Calculated properties

Cd2SnGeO6 (R3), +1.6% biaxial strain in the (0001) plane | MACE-MPA-0 (machine-learned potential) | volume per atom 13 Å^3/atom
HTT CuLa2O4, ε_biax = +3% in the (001) plane | SevenNet-0 (machine-learned potential) | volume per atom 14 Å^3/atom [expt.: unstrained CuLa2O4 (Cmce): volume 13.63 Å³/atom (diffraction)]
TaMo3N4 (R-3m), at 1.5 GPa | PET-OMat-S (machine-learned potential) | volume per atom 10 Å^3/atom
KNbO3 (P4mm), -1% uniaxial strain along [100] | PET-OMat-S (machine-learned potential) | volume per atom 14 Å^3/atom [expt.: unstrained KNbO3 (P4mm): volume 12.98 Å³/atom (diffraction)]
NbTaN2 (Pm), ε_biax = -2% in the (001) plane | DFT-PBE | volume per atom 11 Å^3/atom
MnCu2SiTe4 (I-42m), pressure: 4 GPa | MACE-MPA-0 (machine-learned potential) | volume per atom 26 Å^3/atom
orthorhombic ZnGeN2 (Pna2_1), uniaxially strained by +3% along [010] | CHGNet 0.3.0 (machine-learned potential) | volume per atom 12 Å^3/atom [expt.: unstrained ZnGeN2 (Pna21): volume 11.40 Å³/atom (diffraction)]
TiSiO4 (Cmmm) | DFT (LDA) | volume per atom 9 Å^3/atom
BaGeF6 (R-3m), ε_biax = +2.4% in the (0001) plane | WC | volume per atom 14 Å^3/atom [expt.: unstrained BaGeF6 (R-3m): volume 13.63 Å³/atom (diffraction)]
SiGe (Cm) | Tersoff (force field) | volume per atom 21 Å^3/atom
TiMoCo (Ima2), -1.2% biaxial strain in the (100) plane | EAM (force field) | volume per atom 15 Å^3/atom
Hg2AsI (R3m), ε_biax = +1.6% in the (0001) plane | DFT-PBE | volume per atom 38 Å^3/atom
Zr2CaSrO6 (I-42m), uniaxially strained by +1% along [001] | DFT-PBEsol | volume per atom 13 Å^3/atom
TaSiC2 (P6_3mc) | PBE+SOC | volume per atom 12 Å^3/atom
Ag2Se (Pn-3m) | DFT-r2SCAN | volume per atom 30 Å^3/atom [expt.: Ag2Se (P212121): volume 19.80 Å³/atom (diffraction)]
InSc3N4 (Cmmm) | PET-OMat-S (machine-learned potential) | volume per atom 12 Å^3/atom
ZnCdTe2 (P-4m2), ε_biax = +1.2% in the (110) plane | DFT-PBE | volume per atom 33 Å^3/atom
NbLaO4 (Cmmm), pressure: 1.5 GPa | DFT-PBE | volume per atom 15 Å^3/atom [expt.: NbLaO4 (C2/c) at ambient pressure: volume 13.95 Å³/atom (diffraction)]
NiCo2Mn3 (P4/mmm) | MEAM (force field) | volume per atom 11 Å^3/atom
Sn4GeSi7 (Cm), uniaxially strained by +2% along [010] | PET-OMat-S (machine-learned potential) | volume per atom 26 Å^3/atom
Sn2Ge5Si (P3m1) | DFT-r2SCAN | volume per atom 25 Å^3/atom
NiAs-type CuSn, uniaxially strained by -0.5% along [0001] | PET-MAD-S 1.6 (machine-learned potential) | volume per atom 19 Å^3/atom [expt.: unstrained CuSn (P63/mmc): volume 19.33 Å³/atom (diffraction)]
NiCo2Si6 (I4/mmm), ε_biax = -2.4% in the (001) plane | DFT-r2SCAN | volume per atom 12 Å^3/atom
GeC (P3m1) | SevenNet-0 (machine-learned potential) | volume per atom 12 Å^3/atom